Computed values

* B₆P (0001) surface (R3̄m), 7.9-Å-thick slab: r2SCAN ionization potential 5.69 eV
* BeZn₃S₃Se (Cm): HSE06 calculated band gap 3.17 eV
* TaNb (Cmmm), (010) surface, 18.5 Å film: PBEsol calculated band gap 0.00 eV
* Sn2GeSeTe2 (P3m1), neutral Ge vacancy, 24-atom cell: r2SCAN mean outward shift of the defect site's first shell of neighbours 0.032 Å, largest shift of a host atom 0.388 Å
* Sb2SSeI2 (Pmn21), Si substituting for Sb (3-fold site), 1 in 8: PBE+D3(BJ) net spin moment of the cell 1 μB, largest spin moment on one atom 0.222 μB
* clinopyroxene MgGeO₃: PBE lattice constant a 9.736 Å, lattice constant b 9.071 Å, lattice constant c 5.234 Å, β of the conventional cell 101.2 ° [measured: a = 9.59, b = 8.923, c = 5.155 Å (high clinopyroxene, 40 K, X-ray powder diffraction, on the paper's own axes)]
* K₂Se₃ (Cc), neutral selenium monovacancy (5-fold site), supercell of 30 atoms, under potassium-rich conditions: MACE-MPA-0+D3(BJ) (machine-learned potential) formation energy -0.59 eV
* HgZnSSe (R3m), neutral Hg vacancy, 28-atom cell: rev-vdW-DF2 net spin moment of the cell 0.001 μB, largest spin moment on one atom 0.000 μB
* ZnGePAs (112̄0) surface (R3m), 8.0-Å-thick slab: SevenNet-0 (machine-learned potential) surface energy 0.39 J/m2
* CdSnAs₂ (R3̄m): r2SCAN density of states within about 0.2 eV of the Fermi level 0.549 states/eV per atom, mean Fermi velocity 7.186 10⁵ m/s
* GaTe, neutral gallium-on-tellurium antisite in a sheet, periodic cell with 36 atoms: PW91 (remark: doubtful) work function 4.59 eV
* CsRbZrF6 (P3m1): PET-MAD-S 1.6 (machine-learned potential) bulk modulus 28 GPa